At the Boltzmann equation in r2SCAN level, ScSbO4 (P2/c) (temperature: 300) shows a mean lattice thermal conductivity in r2SCAN at 300 K of 15.9 W/(m K), a lattice thermal conductivity in its worst direction at 300 K by the Boltzmann equation in r2SCAN of 14.57 W/(m K), a ratio of the best direction's lattice thermal conductivity to the worst's at 300 K by the Boltzmann equation in r2SCAN of 1.24, a mean width of the phonons, as a share of their frequency, at 300 K by the Boltzmann equation in r2SCAN of 1.01 % and a share of the lattice thermal conductivity that is tunnelling between modes at 300 K by the Boltzmann equation in r2SCAN of 2.07 %.
At the Boltzmann equation in r2SCAN level, Be4WO7 (F-43m) (temperature: 300) shows a mean lattice thermal conductivity in r2SCAN at 300 K of 43.21 W/(m K), a lattice thermal conductivity in its worst direction at 300 K by the Boltzmann equation in r2SCAN of 43.21 W/(m K), a ratio of the best direction's lattice thermal conductivity to the worst's at 300 K by the Boltzmann equation in r2SCAN of 1.00, a mean width of the phonons, as a share of their frequency, in r2SCAN at 300 K of 0.6 % and a share of the lattice thermal conductivity that is tunnelling between modes at 300 K by the Boltzmann equation in r2SCAN of 1.68 %.
According to Boltzmann equation in r2SCAN, Tm2O3 (thulium oxide) (R-3c) (temperature: 300) has a mean lattice thermal conductivity in r2SCAN at 300 K of 15.0 W/(m K), a lattice thermal conductivity in its worst direction at 300 K by the Boltzmann equation in r2SCAN of 14.37 W/(m K), a ratio of the best direction's lattice thermal conductivity to the worst's at 300 K by the Boltzmann equation in r2SCAN of 1.07, a mean width of the phonons, as a share of their frequency, at 300 K by the Boltzmann equation in r2SCAN of 1.72 % and a share of the lattice thermal conductivity that is tunnelling between modes at 300 K by the Boltzmann equation in r2SCAN of 1.85 %. In experiments on Tm2O3 (Ia-3), the thermal conductivity is 9.64 W/(m K) (300 K).
At the Boltzmann equation in r2SCAN level, ZnGe3Si4As2 (I-4m2) (temperature: 300) shows a mean lattice thermal conductivity in r2SCAN at 300 K of 34.0 W/(m K), a lattice thermal conductivity in its worst direction at 300 K by the Boltzmann equation in r2SCAN of 19.90 W/(m K), a ratio of the best direction's lattice thermal conductivity to the worst's at 300 K by the Boltzmann equation in r2SCAN of 2.06, a mean width of the phonons, as a share of their frequency, at 300 K by the Boltzmann equation in r2SCAN of 0.31 % and a share of the lattice thermal conductivity that is tunnelling between modes at 300 K by the Boltzmann equation in r2SCAN of 0.34 %.
At the Boltzmann equation in r2SCAN level, Cu2GaAlSe4 (I-42m) (temperature: 300) shows a mean lattice thermal conductivity in r2SCAN at 300 K of 7.2 W/(m K), a lattice thermal conductivity in its worst direction at 300 K by the Boltzmann equation in r2SCAN of 6.23 W/(m K), a ratio of the best direction's lattice thermal conductivity to the worst's at 300 K by the Boltzmann equation in r2SCAN of 1.23, a mean width of the phonons, as a share of their frequency, at 300 K by the Boltzmann equation in r2SCAN of 1.71 % and a share of the lattice thermal conductivity that is tunnelling between modes at 300 K by the Boltzmann equation in r2SCAN of 1.63 %.
According to Boltzmann equation in r2SCAN, CuAl4As3TeSe (Imm2) (temperature: 300) has a mean lattice thermal conductivity in r2SCAN at 300 K of 11.7 W/(m K), a lattice thermal conductivity in its worst direction at 300 K by the Boltzmann equation in r2SCAN of 5.93 W/(m K), a ratio of the best direction's lattice thermal conductivity to the worst's at 300 K by the Boltzmann equation in r2SCAN of 2.49, a mean width of the phonons, as a share of their frequency, at 300 K by the Boltzmann equation in r2SCAN of 0.75 % and a share of the lattice thermal conductivity that is tunnelling between modes at 300 K by the Boltzmann equation in r2SCAN of 0.74 %.
At the Boltzmann equation in r2SCAN level, ZrTiRu2Rh2Al2 (R3m) (temperature: 300) (remark: without scattering by electrons) shows a mean lattice thermal conductivity in r2SCAN at 300 K of 20.5 W/(m K), a lattice thermal conductivity in its worst direction at 300 K by the Boltzmann equation in r2SCAN of 20.38 W/(m K) and a ratio of the best direction's lattice thermal conductivity to the worst's at 300 K by the Boltzmann equation in r2SCAN of 1.01.
At the Boltzmann equation in r2SCAN level, RuC (F-43m) (temperature: 300) shows a mean lattice thermal conductivity in r2SCAN at 300 K of 133.1 W/(m K), a lattice thermal conductivity in its worst direction at 300 K by the Boltzmann equation in r2SCAN of 133.06 W/(m K), a ratio of the best direction's lattice thermal conductivity to the worst's at 300 K by the Boltzmann equation in r2SCAN of 1.00, a mean width of the phonons, as a share of their frequency, at 300 K by the Boltzmann equation in r2SCAN of 0.30 % and a share of the lattice thermal conductivity that is tunnelling between modes at 300 K by the Boltzmann equation in r2SCAN of 0.00 %.
At the Boltzmann equation in r2SCAN level, Cs2SnGe (P-42c) (temperature: 300) shows a mean lattice thermal conductivity in r2SCAN at 300 K of 0.25 W/(m K), a lattice thermal conductivity in its worst direction at 300 K by the Boltzmann equation in r2SCAN of 0.24 W/(m K), a ratio of the best direction's lattice thermal conductivity to the worst's at 300 K by the Boltzmann equation in r2SCAN of 1.11, a mean width of the phonons, as a share of their frequency, at 300 K by the Boltzmann equation in r2SCAN of 5.30 % and a share of the lattice thermal conductivity that is tunnelling between modes at 300 K by the Boltzmann equation in r2SCAN of 48.00 %.
According to Boltzmann equation in r2SCAN, BeGa2O4 (Pnma) (temperature: 300) has a mean lattice thermal conductivity in r2SCAN at 300 K of 27.1 W/(m K), a lattice thermal conductivity in its worst direction at 300 K by the Boltzmann equation in r2SCAN of 18.26 W/(m K), a ratio of the best direction's lattice thermal conductivity to the worst's at 300 K by the Boltzmann equation in r2SCAN of 1.98, a mean width of the phonons, as a share of their frequency, at 300 K by the Boltzmann equation in r2SCAN of 0.62 % and a share of the lattice thermal conductivity that is tunnelling between modes at 300 K by the Boltzmann equation in r2SCAN of 0.99 %.
According to Boltzmann equation in r2SCAN, γ-yttrium disilicate (P2_1/c) (temperature: 300) has a mean lattice thermal conductivity in r2SCAN at 300 K of 5.7 W/(m K), a lattice thermal conductivity in its worst direction at 300 K by the Boltzmann equation in r2SCAN of 5.34 W/(m K), a ratio of the best direction's lattice thermal conductivity to the worst's at 300 K by the Boltzmann equation in r2SCAN of 1.16, a mean width of the phonons, as a share of their frequency, at 300 K by the Boltzmann equation in r2SCAN of 1.80 % and a share of the lattice thermal conductivity that is tunnelling between modes at 300 K by the Boltzmann equation in r2SCAN of 6.67 %. As measured, Y2Si2O7 (C2/m) has a thermal conductivity of 6.3 W/(m K) (polycrystal, 295 K, steady-state thermoreflectance).
According to Boltzmann equation in r2SCAN, LaFe6Ni2TlSb24 (R-3) (temperature: 300) has a mean lattice thermal conductivity in r2SCAN at 300 K of 2.41 W/(m K), a lattice thermal conductivity in its worst direction at 300 K by the Boltzmann equation in r2SCAN of 2.31 W/(m K), a ratio of the best direction's lattice thermal conductivity to the worst's at 300 K by the Boltzmann equation in r2SCAN of 1.13, a mean width of the phonons, as a share of their frequency, at 300 K by the Boltzmann equation in r2SCAN of 0.81 % and a share of the lattice thermal conductivity that is tunnelling between modes at 300 K by the Boltzmann equation in r2SCAN of 9.61 %.
According to Boltzmann equation in r2SCAN, Al2SeO6 (P42/mnm) (temperature: 300) has a mean lattice thermal conductivity in r2SCAN at 300 K of 37.9 W/(m K), a lattice thermal conductivity in its worst direction at 300 K by the Boltzmann equation in r2SCAN of 35.57 W/(m K), a ratio of the best direction's lattice thermal conductivity to the worst's at 300 K by the Boltzmann equation in r2SCAN of 1.19, a mean width of the phonons, as a share of their frequency, at 300 K by the Boltzmann equation in r2SCAN of 0.63 % and a share of the lattice thermal conductivity that is tunnelling between modes at 300 K by the Boltzmann equation in r2SCAN of 1.43 %.
According to Boltzmann equation in r2SCAN, V2CrMnSi (R3m) (temperature: 300) (remark: without scattering by spins) has a mean lattice thermal conductivity in r2SCAN at 300 K of 65.7 W/(m K), a lattice thermal conductivity in its worst direction at 300 K by the Boltzmann equation in r2SCAN of 63.43 W/(m K) and a ratio of the best direction's lattice thermal conductivity to the worst's at 300 K by the Boltzmann equation in r2SCAN of 1.05.
At the Boltzmann equation in r2SCAN level, IrPSe (P2_13) (temperature: 300) shows a mean lattice thermal conductivity in r2SCAN at 300 K of 39.4 W/(m K), a lattice thermal conductivity in its worst direction at 300 K by the Boltzmann equation in r2SCAN of 39.44 W/(m K), a ratio of the best direction's lattice thermal conductivity to the worst's at 300 K by the Boltzmann equation in r2SCAN of 1.00, a mean width of the phonons, as a share of their frequency, at 300 K by the Boltzmann equation in r2SCAN of 0.19 % and a share of the lattice thermal conductivity that is tunnelling between modes at 300 K by the Boltzmann equation in r2SCAN of 0.15 %.
According to Boltzmann equation in r2SCAN, Lu5AlTeO12 (C2) (temperature: 300) has a mean lattice thermal conductivity in r2SCAN at 300 K of 9.1 W/(m K), a lattice thermal conductivity in its worst direction at 300 K by the Boltzmann equation in r2SCAN of 8.24 W/(m K), a ratio of the best direction's lattice thermal conductivity to the worst's at 300 K by the Boltzmann equation in r2SCAN of 1.24, a mean width of the phonons, as a share of their frequency, at 300 K by the Boltzmann equation in r2SCAN of 1.31 % and a share of the lattice thermal conductivity that is tunnelling between modes at 300 K by the Boltzmann equation in r2SCAN of 3.86 %.